Simulation summary

Formula  Symmetry  Functional  Remark  Calculated band gap [eV]  experiment
LiGdMg6Ga8Al8O32  P1  DFT-HSE06  -  5.35  -
Ba6PbGe14Si9O54  Pm  DFT-HSE06  -  4.18  -
Ba12Al14O33  P1  DFT-r2SCAN  -  3.19  -
PtSc24Te12S23  Pmm2  HSEsol  -  1.51  -
TaNb2Pb  P4/nmm  DFT-r2SCAN  -  0.00  -
Cu2SiSe2S  Cc  DFT-HSE06  -  1.74  -
Cs2RuRh3Sb4  Cm  r2SCAN+rVV10  -  0.00  -
KSrHfTaN4  P2/m  DFT-HSE06  -  1.74  -
Hf5Pt2Cu3In3Sn2  R3m  DFT-HSE06  -  0.14  -
Ca4Sb6O13  Amm2  DFT-HSE06  -  2.87  -
D022 vanadium trialuminide  -  DFT-HSE06  -  0.00  -
aluminum oxide  C2/c  DFT-HSE06  -  6.38  Al2O3 (α, R-3c): band gap 8.8 eV (300 K)
NaGdPd14S16  C2  DFT-HSE06  -  0.29  -
Ag2Hg2InV3O12  Cc  DFT-HSE06  -  2.97  -
HfRuTe4  Pnma  DFT-HSE06  -  0.09  -
silver(I) molybdate  Fd-3m  DFT-HSE06  -  3.60  optical gap 3.38 eV (the highest of five samples, the lowest being 3.30 eV, at an unstated temperature, by diffuse reflectance, on a powder)
Ag2HgSiO4  I-4  DFT-r2SCAN  -  0.00  -
AcAgO2  R-3m  DFT-HSE06  -  3.95  -
Li12Cu10Te11  C2  DD-r2SCANH with spin-orbit coupling  -  1.99  -
Tm13Te20  P2/m  DFT-r2SCAN  4f levels left out  0.00  -
BeGa2SnAs4  I-42m  DFT-HSE06  -  1.53  -
rubidium lanthanum tantalate  P4/mmm  DFT-HSE06  -  3.85  optical gap 3.88 eV (roughly, at an unstated temperature, from a Tauc plot, on a powder)
ordered Mg0.8Cd0.2S  I4/m  HSE06+D3  -  3.09  -
gallium monoiodide  Cmcm  HSE06+D3  -  1.74  -